HSE06 run on CdGaON in #29 finished: formation energy = -0.80 eV per atom
r2SCAN run on Cu6AlGe in #25 finished: formation energy = -0.09 eV per atom
r2SCAN, of the electrons alone, at long wavelengths run on NaInSe2 in #227 finished: birefringence = 0.000, refractive index = 2.580
G0W0 with spin-orbit coupling run on digallium tritelluride in #9 finished: calculated band gap = 1.43 eV [observed: Ga2Te3 (defect zincblende, F-43m): band gap 1.35 eV]
r2SCAN run on CuAlSiO4 in #161 finished: volume = 16.0 Å³ per atom
an optimally tuned hybrid (PBE-based, with a spin-orbit correction) run on lanthanum copper oxytelluride in #129 finished: calculated excess of the least direct gap over the band gap, by the optimally tuned hybrid = 0.00 eV
r2SCAN+rVV10 run on K2BaCdP2 in Pmc21 finished: density = 3.82 g/cm³, energy above competing phases = -2 meV/atom, cohesive energy = 2.80 eV/atom
strained cells' stresses (r2SCAN) run on ZnAlAsSe in #31, temperature: 900, bands: hse06, carriers: holes, doping: 19 finished: longitudinal modulus, as AMSET was given it = 118 GPa
Boltzmann equation in r2SCAN, with Cu's mass set to 107.9 run on chalcopyrite CuAlS2 in I-42d, temperature: 300, mass of: Cu, mass: 107.9 finished: share of the lattice thermal conductivity that is tunnelling between modes at 300 K by the Boltzmann equation in r2SCAN, with one element's mass changed = 2.09 %, share of the heat-carrying phonons' scattering that is by four-phonon collisions at 300 K by the Boltzmann equation in r2SCAN, with one element's mass changed = 17.4 %, free path beyond which half of the heat is carried at 300 K by the Boltzmann equation in r2SCAN, with one element's mass changed = 281.2 nm, lattice thermal conductivity along a at 300 K by the Boltzmann equation in r2SCAN, with one element's mass changed = 5.60 W/(m K), lattice thermal conductivity along b at 300 K by the Boltzmann equation in r2SCAN, with one element's mass changed = 5.60 W/(m K), lattice thermal conductivity along c at 300 K by the Boltzmann equation in r2SCAN, with one element's mass changed = 6.01 W/(m K)
r2SCAN+rVV10 run on silicon diselenide in #137 finished: volume = 24.5 Å³ per atom [observed: SiSe2 (Ibam): volume 28.28 Å³/atom (diffraction)]
r2SCAN run on BaSeF in #12 finished: lattice thermal conductivity along a at 300 K by the Boltzmann equation in r2SCAN = 2.37 W/(m K), lattice thermal conductivity along b at 300 K by the Boltzmann equation in r2SCAN = 2.60 W/(m K), lattice thermal conductivity along c at 300 K by the Boltzmann equation in r2SCAN = 1.68 W/(m K), free path beyond which half of the heat is carried at 300 K by the Boltzmann equation in r2SCAN = 12.4 nm, mean lattice thermal conductivity with one isotope of each element at 300 K by the Boltzmann equation in r2SCAN = 2.21 W/(m K), share of the heat-carrying phonons' scattering that is by four-phonon collisions at 300 K by the Boltzmann equation in r2SCAN = 11.4 %
HSE06 run on monoclinic scandium oxyfluoride in #14 finished: calculated band gap = 6.40 eV
r2SCAN run on MgTiFeRu2Rh3B2 in #10 finished: shear modulus = 110 GPa, Young's modulus = 283 GPa
r2SCAN+D4 run on Cd3O(OH)4 in #164 finished: volume = 10.5 Å³ per atom
linear response in r2SCAN run on Ca2GaSi3 in #44 finished: electron-phonon coupling λ = 0.57
r2SCAN run on post-titanite CaGe2O5 finished: calculated Kane energy of the transition across the least direct gap = 0.00 eV